Computed values

Crystal; Symmetry; Functional; Remark; Elastic Debye temperature [K]; lab value
face-centered cubic titanium; -; SevenNet-l3i5 (machine-learned potential); -; 175.0; Ti (P63/mmc): Debye temperature = 420 K (compiled low-temperature limit)
SnTiO3; Imma; GGA-PBE; -; 511.9; -
Zn6SSe5; P3m1; GGA-PBEsol; -; 281.2; -
YAlN2; R-3m; GGA-PBEsol; -; 646.9; -
W2MoO9; Cmmm; GGA-PBEsol; -; 601.4; -
CdZnS2; P3m1; GGA-PBEsol; -; 268.9; -
TiTaC2; P4/mmm; GGA-PBE; -; 702.6; -
ordered Sn0.2Ge0.4Si0.4; Cm; SevenNet-0 (machine-learned potential); -; 248.7; -
Mn3Pt; Pm-3m; GGA-PBEsol; not the ground state; 565.2; -
GaAl6PAs6; Cm; PET-MAD-S 1.6 (machine-learned potential); -; 386.3; -
wurtzite gallium phosphide; P63mc; DFT-LDA; -; 437.4; GaP (zincblende, F-43m): Debye temperature = 450 K (0 K)
Ba2ZrSnO6; P4/mmm; GGA-PBE; -; 497.9; -
beta-cobalt; -; DFT-LDA; -; 558.9; Debye temperature = 410 K (cubic)
Ga3PAs2; Imm2; PET-OMAD-S (machine-learned potential); -; 333.3; -
InAlGaAs3; Cm; PET-MAD-S 1.6 (machine-learned potential); -; 303.0; -
Cu2ZnPbS4; Pmn21; PET-OMAD-S (machine-learned potential); -; 249.0; -
Li2TaPO6; R3; GGA-PBE; -; 736.4; -
AgNaO; P4/mmm; GGA-PBEsol; -; 341.0; -
NaH2PO3Te; Cm; GGA-PBEsol; -; 259.5; -
CaI2; Pnnm; GGA-PBEsol; -; 140.9; -
Ga3NPAs; Imm2; PET-MAD-S 1.6 (machine-learned potential); -; 425.0; -
wurtzite aluminum nitride; -; GGA-PBE; -; 928.7; Debye temperature = 1150 K (wurtzite)
TiNbAs2Cl2; P2/m; SevenNet-l3i5 (machine-learned potential); -; 187.8; -
HfAl; P4/mmm; GGA-PBEsol; -; 333.6; -